{"compound": "wurtzite cadmium(II) sulfide", "system": "(11-20)-oriented surface, film thickness 4.1 Å", "method": "HSE06@PBE", "calculated minimum direct energy gap [eV]": 3.289, "experimental value": "bulk CdS (greenockite, P63mc): band gap 2.4 eV"}
{"compound": "CdZn5S2O4", "space_group": "P3m1", "method": "AM05", "remark": "doubtful: it includes the strain energy of another functional's geometry", "energy relative to the composition-weighted average of CdZn5O6 and CdZn5S6 in their P3m1 forms [meV per atom]": 101.0}
{"compound": "Mo2WSn6", "space_group": "C222", "method": "r2SCAN", "remark": "doubtful: the gap is so narrow that the bands may be inverted", "direction-averaged hole mass mh (harmonic mean) [m₀]": 0.669}
{"compound": "FeGa3", "space_group": "P42/mnm", "method": "PBE", "E_f [eV/atom]": -0.2, "experimental value": "formation enthalpy -99.2 kJ/mol (powder, 298 K, direct synthesis calorimetry)"}
{"compound": "lithium metagallate", "space_group": "P41212", "method": "PBEsol", "cell volume per atom [Å3/atom]": 11, "experimental value": "LiGaO2 (Pna21): volume 10.75 Å³/atom (diffraction)"}
{"compound": "SnGeSeTe", "space_group": "R3m", "system": "Se-site I, with 14.3% iodine", "method": "PBEsol", "cell parameter a [Å]": 4.175, "lattice constant c [Å]": 21.63, "average of the 6 shortest interatomic distances from the doping site [Å]": 3.176, "relative change in volume per atom [%]": 3.774}
{"compound": "Cs6O2ICl", "space_group": "P-6m2", "system": "(11-20) surface, 12.2 Å film", "method": "PBE", "electron affinity (EA) [eV]": 1.2}
{"compound": "CsCNO", "space_group": "Pnma", "method": "SCAN", "remark": "doubtful: it includes the strain energy of another functional's geometry", "E_f [eV/atom]": -1.1}
{"compound": "RhNiAs", "space_group": "P4/nmm", "system": "(100) surface, 7.1 Å film", "method": "PBEsol", "avg. NN distance rNN [Å]": 2.348, "vertical distance between the film's topmost and bottommost nuclei [Å]": 5.415, "separation of the closest pair of atoms [Å]": 2.321}
{"compound": "cubic perovskite KMnF3", "space_group": "Pm-3m", "system": "Cu substituting for Mn, 14.3% Cu", "method": "PBE", "remark": "not the ground state", "net magnetic moment of the simulation cell (spin only) [Bohr magnetons]": 29, "largest atomic spin magnetic moment [Bohr magnetons]": 4.391}
{"compound": "Zn2GeSiN4", "space_group": "Pc", "method": "PBEsol", "calculated max. energy gap near EF [eV]": 2.605, "calculated ε(lowest unoccupied) − ε(highest occupied) [eV]": 2.605}
{"compound": "HfSTe", "space_group": "P3m1", "method": "vdW-DF-C09", "density of states N(E) averaged over approximately EF ± 0.2 eV [states/eV per atom]": 0.213, "mean Fermi velocity ⟨vF⟩ [10⁵ m/s]": 3.809}
{"compound": "Cd3Pb3Se2STe3", "space_group": "Cm", "method": "RPBE", "cell volume per atom [Å3/atom]": 30}
{"compound": "NbZrN2", "space_group": "Pmma", "system": "neutral C interstitial, 32-atom supercell", "method": "PBE", "density of states N(E) averaged over approximately EF ± 0.4 eV [states/eV per atom]": 0.361}
{"compound": "CdSnTe2", "space_group": "R-3m", "system": "neutral Te vacancy, 28-atom supercell", "method": "PBEsol", "remark": "doubtful", "density of states N(E) averaged over approximately EF ± 0.4 eV [states/eV per atom]": 0.281}
{"compound": "Si3GeSn2", "space_group": "I-4m2", "system": "(100) surface, 8.3 Å film, hydrogen-capped", "method": "PBE0@PBE", "calculated energy gap [eV]": 2.1}